| compound | space group | theory | remark | result | expt. |
|---|---|---|---|---|---|
| rock-salt TaC | Fm-3m | r²SCAN+D4 | - | volume 11.1 Å^3/atom | volume = 11.04 Å³/atom (diffraction) |
| CrP4 | C2/c | r²SCAN+D4 | in its own antiferromagnetic order | magnetization M 0.00 μB per atom | - |
| Cs2HgCl4 (cesium mercury chloride) | Pnma | PBE | - | cell parameter a 10.023 Å; unit-cell parameter b 7.805 Å; length of lattice vector c 14.145 Å | a = 9.773, b = 7.528, c = 13.373 Å (diffraction, on the paper's own axes) |
| ZrGeO4 | I41/a | r²SCAN+D4 | - | cell parameter a 4.864 Å; length of lattice vector c 10.564 Å | a = 4.87, c = 10.57 Å (scheelite type) |
| CsCuZrS3 (cesium copper zirconium sulfide) | Cmcm | PBE0 | - | enthalpy of formation -1.46 eV per atom | - |
| Ru-Ga compound RuGa2 | Fddd | PBE | - | enthalpy of formation -0.39 eV per atom | formation enthalpy = -123 kJ/mol (powder, high-temperature direct synthesis calorimetry) |
| α-P4S3 | - | rVV10 | - | cell parameter a 10.508 Å; unit-cell parameter b 9.593 Å; length of lattice vector c 13.562 Å | a = 10.456, b = 9.548, c = 13.625 Å (diffraction, on the paper's own axes) |
| BaMgF4 (barium magnesium fluoride) | Cmc21 | PET-OMAD, Reuss's bound at 300 K, on a structure that the potential relaxed and DFT didn't | - | bulk modulus K 54 GPa | bulk modulus = 60.65 GPa (orthorhombic, 293 K, adiabatic, Hill average of single-crystal constants, ultrasonic pulse) |